[HSE06@PBE] Bi2Sb2Te3Se3, free-standing 2D crystal, -0.8% equibiaxial in-plane strain: theoretical VBM–CBM gap = 0.80 eV
[HSEsol] NiSnO2Cl2, sheet, +1.5% uniaxial strain along a shortest lattice vector, other dimensions held (remark: doubtful): IP = 5.97 eV
[DFT (PBEsol)] Hf2WMo2C5 (R-3m), -3% equibiaxial strain in (0001): electronic DOS in a window of about ±0.2 eV centered on the Fermi energy = 0.473 states/eV per atom, E(ε) − E(0) = 32.37 meV per atom, average in-plane stress (tensile positive) = -14.69 GPa
[DFT (PBE)] cubic diamond (C): cell volume per atom = 5.7 A^3/atom [experiment: volume = 5.67 Å³/atom (293 K, diffraction)]
[MACE-MPA-0 (machine-learned potential)] BaAl2SnO6 (R32) (remark: without LO-TO splitting): highest phonon wavenumber at q = 0 (without LO–TO splitting) = 722 cm-1
[DFT (PBEsol)] MnP-type NiSi: cell parameter a = 5.135 Å, lattice parameter b = 3.317 Å, c = 5.547 Å, ρ = 6.100 g/cm³, nearest-neighbor distance averaged over all atoms = 2.265 Å [experiment: a = 5.15, b = 3.35, c = 5.6 Å (powder, X-ray diffraction, on the paper's own axes), density = 5.86 g/cm³ (B31 (MnP type))]
[PBE+D3(BJ)] Ge2SiN4 (Pm), +3% biaxial strain parallel to (001), zero out-of-plane strain: theoretical smallest valence-to-conduction band gap at the same k-point = 2.370 eV
[PET-MAD-S 1.6 (machine-learned potential)] Ta2Nb2CN3 (Cm): lowest optical phonon frequency at Γ (imaginary shown as negative) = 115.5 cm-1
[PET-OMAD-S (machine-learned potential)] B2 AgZn, uniaxial strain ∥ [111]: +1%: cell volume per atom = 15.2 A^3/atom [experiment: unstrained AgZn (Pm-3m): volume = 15.72 Å³/atom (diffraction)]
[optB86b-vdW] zinc-blende AlAs (F-43m): bulk modulus K = 70 GPa [experiment: bulk modulus = 77 GPa (zincblende)]
[DFT (PBEsol)] AlGaP2 (P-4m2), -2% biaxial strain in the (001) plane: strain component in the direction normal to (001) = 1.896 %
[DFT (PBEsol)] PbSrHf2O6 (P4/mmm): cell volume per atom = 13.8 A^3/atom
[DFT-LDA] B1 TiC, pressure: 6 GPa: electronic DOS in a window of about ±0.2 eV centered on the Fermi energy = 0.152 states/eV per atom, average band velocity magnitude at EF = 5.563 10⁵ m/s
[DFT (PBE)] Sc5Mn2Cd4 (Pbam): magnetization M = 0.46 μB/atom
[DFT (PBEsol)] Fe2Si3 (P-4c2): ρ = 5.584 g/cm³, nearest-neighbor distance averaged over all atoms = 2.198 Å, cell parameter a = 5.276 Å, c = 8.373 Å, average distance from the Fe site to the atoms in its nearest-neighbour shell = 2.469 Å
[LAK] Sr2HfRuO6 (I4/m), +2% equibiaxial strain in (100): magnetization M = 0.20 μB/atom
[PET-OMAD-S (machine-learned potential)] MoRe (Cmm2), pressure: 9 GPa: cell volume per atom = 14.6 A^3/atom
[DFT-LDA] Pb2ZrTiO6 (P4/mmm): CBM effective mass = 0.27 m0
[DFT (PBEsol)] MgCo4S6 (R-3): formation energy = -0.57 eV atom⁻¹
[DFT (PBE)] MoS2, free-standing 2D crystal, -2.4% equibiaxial in-plane strain: theoretical VBM–CBM gap = 1.83 eV
[DFT (PBEsol)] NbSb2O6 (Pbca): formation energy = -1.79 eV atom⁻¹
[HSE06@PBE] Zn2GeSiN4 (Pc), +3% biaxial strain parallel to (010), zero out-of-plane strain: theoretical VBM–CBM gap = 3.65 eV
[PET-OMat-S (machine-learned potential)] Sn2Ge3Se5 (C2/m): formation energy = -0.29 eV atom⁻¹
[DFT (PBE)] Nb3Sb (Pm-3n), -1.6% uniaxial strain along [001]: ρ = 9.086 g/cm³, nearest-neighbor distance averaged over all atoms = 2.702 Å, smallest first-neighbour distance of niobium = 2.600 Å, first-shell Nb bond distance (max.) = 3.240 Å, avg. transverse strain εT = 0.392 % [experiment: unstrained Nb3Sb (β-W, Pm-3n): density = 8.83 g/cm³]